With DFT-r2SCAN, we obtain for ordered Cd₀.₂Zn₀.₈S₀.₄Se₀.₆ (R3m) (biaxial ε∥ = +2.4%, (0001) plane) a cell volume per atom of 23 Å^3/atom.
With DFT-PBEsol, we obtain for černýite (Cu₂CdSnS₄) (-0.5% uniaxial strain parallel to [100]) a cell volume per atom of 21 Å^3/atom.
Measurements on YbAs (Fm-3m) find a volume of 23.12 Å³/atom (diffraction). With DFT-PBEsol, we obtain for rocksalt YbAs (remark: doubtful) a cell volume per atom of 22 Å^3/atom.
Calculations on ordered Sc₀.₁₂₅Al₀.₇₅Ga₀.₁₂₅N (P3m1) with PET-MAD-S 1.6 (machine-learned potential) yield a cell volume per atom of 11 Å^3/atom.
With DFT-PBEsol, we obtain for Fe₄Pt₃Ni (Pmmm) a cell volume per atom of 13 Å^3/atom.
Calculations on C8H5IN2O6 (P-1) with rVV10 yield a cell volume per atom of 12 Å^3/atom.
With DFT (LDA), we obtain for ordered Mg₀.₅Hg₀.₅S (P3m1) a cell volume per atom of 24 Å^3/atom.
Experimentally, Li3NbO4 (I-43m) has a volume of 9.30 Å³/atom (295 K, diffraction). With DFT-HSE06, we obtain for Li3NbO4 (I-43m) a cell volume per atom of 9 Å^3/atom.
Calculations on BaIrO2 (Cmcm) (+2% biaxial strain in the (010) plane) with r²SCAN+SOC yield a cell volume per atom of 18 Å^3/atom.
In experiments on C6H10Cl4N4Pt (P-1) at ambient pressure, the volume is 12.15 Å³/atom (293 K, diffraction). Calculations on C6H10Cl4N4Pt (P-1) (at 1 GPa) with r²SCAN+D3(BJ) yield a cell volume per atom of 12 Å^3/atom.
With DFT-r2SCAN, we obtain for ZrMoN₂ (P-6) a cell volume per atom of 12 Å^3/atom.
With DFT-r2SCAN, we obtain for BaPbRuGe₂ (I4mm) a cell volume per atom of 24 Å^3/atom.